Simulation summary

Within r2SCAN, Li4OBrCl (space group P4/nmm) is found to have a heat of formation of -1.93 eV/atom.
CsSc3O2N2 (space group P21/m) was studied in r²SCAN+rVV10, where its heat of formation equals -2.58 eV/atom.
Within r²SCANh, ordered Zn2Ga2Ti2Sn2.5Si0.5O15 (space group Amm2) is found to have a heat of formation of -2.23 eV/atom.
ZnBeSi2N4 (space group Pmc21) was studied in HSE06, where its heat of formation equals -1.03 eV/atom.
Within r2SCAN, ZrTaCo4 (space group F-43m) is found to have a heat of formation of -0.12 eV/atom.
Ru2TiAl (space group P4/mmm) was studied in r2SCAN, where its heat of formation equals -0.82 eV/atom.
scheelite-type scandium vanadate was studied in HSE06, where its heat of formation equals -2.96 eV/atom.
Within r2SCAN, SrIrO3 (space group Pnma) (spin-unpolarized) is found to have a heat of formation of -1.79 eV/atom.
Within r²SCAN+rVV10, Rh4AgIn5 (space group P4/m) is found to have a heat of formation of -0.41 eV/atom.
ZrMnP (space group Pnma) was studied in r2SCAN, where its heat of formation equals -1.10 eV/atom.
Within r²SCAN+rVV10, CdBe3Se4 (space group Pna21) is found to have a heat of formation of -0.86 eV/atom.
Within r2SCAN, Cs9Pd5C5 (space group R-3) is found to have a heat of formation of 0.06 eV/atom.
W7Zn (space group Cmme) was studied in r2SCAN, where its heat of formation equals 0.04 eV/atom.
CsLiO (space group R-3m) was studied in optB86b-vdW, where its heat of formation equals -1.44 eV/atom.
In4B9N13 (space group Cm) was studied in r2SCAN, where its heat of formation equals -0.91 eV/atom.
LiMgZnAlS4 (space group I-4) was studied in r2SCAN, where its heat of formation equals -1.40 eV/atom.
ThAl2 (space group P6/mmm) was studied in r2SCAN, where its heat of formation equals -0.50 eV/atom. Experimentally, it has a formation enthalpy of -140 kJ/mol (298 K, direct synthesis calorimetry).
Within r2SCAN, Zr3Co4Ge2Si2 (space group Immm) is found to have a heat of formation of -0.72 eV/atom.
ordered Ge0.5Si0.5O2 (space group P3121) was studied in HSE06, where its heat of formation equals -2.29 eV/atom.
K3ZnW2O9 (space group P21/c) was studied in r²SCAN+U, where its heat of formation equals -2.02 eV/atom.
Within r2SCAN, Mg6B14O26(SO4) (space group R3) is found to have a heat of formation of -2.60 eV/atom.
barium germanate (space group P21/c) was studied in r2SCAN, where its heat of formation equals -2.48 eV/atom.
Within r2SCAN, Li2AgAuGa4O8 (space group P2/m) is found to have a heat of formation of -1.78 eV/atom.
Within r²SCAN+rVV10, CaInN (space group P63mc) is found to have a heat of formation of -0.66 eV/atom.
Within r2SCAN, Fe9B2As4 (space group I-42m) is found to have a heat of formation of -0.04 eV/atom.
In7Ga5O18 (space group P-62m) was studied in r2SCAN, where its heat of formation equals -1.94 eV/atom.
Within r²SCAN+rVV10, PdRuSbTe3 (space group Pca21) is found to have a heat of formation of -0.38 eV/atom.
Within r2SCAN, MgAl3SiO6(BO3) (space group Pnma) is found to have a heat of formation of -3.14 eV/atom.
Within r2SCAN, Mn2Al (space group I4/mmm) is found to have a heat of formation of -0.19 eV/atom.
Within r²SCAN+rVV10, PtSeO3 (space group C2/m) is found to have a heat of formation of -0.56 eV/atom.
Ba8Pd8O23 (space group P-1) was studied in r2SCAN, where its heat of formation equals -1.65 eV/atom.
Within r2SCAN, Mo19Si5B16 (space group P-4m2) is found to have a heat of formation of -0.48 eV/atom.